Ni₂AlSb in #25, (110)-oriented surface, 7.2 Å film
functional: GGA-PBE
surface energy: 0.61 J/m^2

hexagonal close-packed Ru
functional: LDA
electronic density of states near the Fermi level (within about 0.4 eV): 0.807 states/eV per atom

Nb3B2 in P4/mbm, Hf substituting for Nb (6-fold site), 1 in 18
functional: SevenNet-l3i5 (machine-learned potential)
substitution energy: -0.01 eV

Ni₂Cu₃ in #166, (101̄1)-oriented surface, 8.6 Å film
functional: MEAM (force field)
surface energy: 1.58 J/m^2

BiSb3S3Te3 in Cm
functional: HSE06@PBE
calculated minimum vertical band gap: 0.323 eV

YSc5GaN7 in Cm, S substituting for N (next to 6 Sc), 7.14% S
functional: GGA-PBEsol
unit cell dimension a: 10.68 Å
b-axis length: 3.218 Å
unit-cell parameter c: 9.704 Å
⟨d⟩ from the doped site to its 6 NNs: 2.429 Å
change in cell volume per atom: 3.181 %

PtCu₄, thin film exposing the (001) face, about 13 Å thick ({110} on the underlying cubic axes), with Ag for the outermost Cu
functional: WC
calculated energy gap: 0.00 eV

Li₃Al₂GaO₆ in #12
functional: GGA-PBEsol
Hill shear modulus: 145.9 GPa
Young's modulus (Voigt–Reuss–Hill average): 349.0 GPa
maximum phonon frequency at Γ (simulation cell): 746.6 cm^-1
E_mix (ref. LiGaO₂ and LiAlO₂, both P4/mmm): 3.930 meV/atom

WC-type NbN
functional: r2SCAN+rVV10
electronic density of states near the Fermi level (within about 0.2 eV): 0.087 states/eV per atom

ordered Zr₀.₇₅Hf₀.₂₅Se₂, selenium-site bromine (Br_{Se}) (site 2 of 6) in a sheet, 1 in 24
functional: r²SCAN
remark: doubtful
work function φ: 4.94 eV

ordered Al₀.₂₅Ga₀.₇₅P₀.₅As₀.₅ in #8
functional: GFN1-xTB (tight binding)
volume per atom: 22.7 Å3/atom

Ca₄PAsI₂ in #12, (010)-oriented surface, 8.7 Å film
functional: GGA-PBE
mean distance to the closest neighbouring atom: 2.903 Å
slab thickness between the outermost nuclei: 6.672 Å
shortest interatomic distance d_min: 2.719 Å

LiGaTe₂, thin film exposing the (112̄0) face, about 11 Å thick (on the ordered crystal's own axes), with S for the outermost Te
functional: GGA-PBE
ionization potential (IP): 5.20 eV

GaAlO₃ in #161, (112̄0)-oriented surface, 9.8 Å film
functional: GGA-PBEsol
ionization potential (IP): 7.11 eV

TiNbSi4 in F222, (110) surface, 4.1 Å film
functional: GGA-PBEsol
work function φ: 4.20 eV

SnSi2Ge3 in I-4m2, (100) surface, 6.1 Å film, hydrogen-capped
functional: HSE06@PBE
ionization potential (IP): 4.78 eV

Li₂NbBiO₆ in #148
functional: HSE06@PBE
calculated minimum vertical band gap: 2.814 eV

Ti3AlO6 in R3
functional: GGA-PBEsol
formation energy from the elements: -2.96 eV per atom

wurtzite AlP, (112̄0)-oriented surface, 13.5 Å film
functional: PET-OMat-S (machine-learned potential)
surface energy: 0.80 J/m^2

ordered In₀.₂₅Ga₀.₅Al₀.₂₅P in #8, gallium-site germanium (Ge_{Ga}) (site 2 of 2), 25% Ge
functional: PBEsol+D3
calculated maximum bandgap in the neighbourhood of the Fermi energy: 0.337 eV
calculated gap between the highest occupied and lowest unoccupied levels: 0.000 eV

Ge₅Si₂C₅ in #6
functional: r²SCAN
calculated energy gap: 0.00 eV

W2S3Se in Pm, sheet, 1 layer
functional: HSE06@PBE
calculated minimum vertical band gap: 2.344 eV

delafossite CuRhO₂ in #166
functional: GGA-PBEsol
volume per atom: 11.5 Å3/atom
experiment: volume = 11.71 Å³/atom (diffraction)

ordered HfSTe₀.₇₅Se₀.₂₅ in #1
functional: r2SCAN+D3(BJ)
average distance d_avg from Te to the 3 nearest atoms: 2.887 Å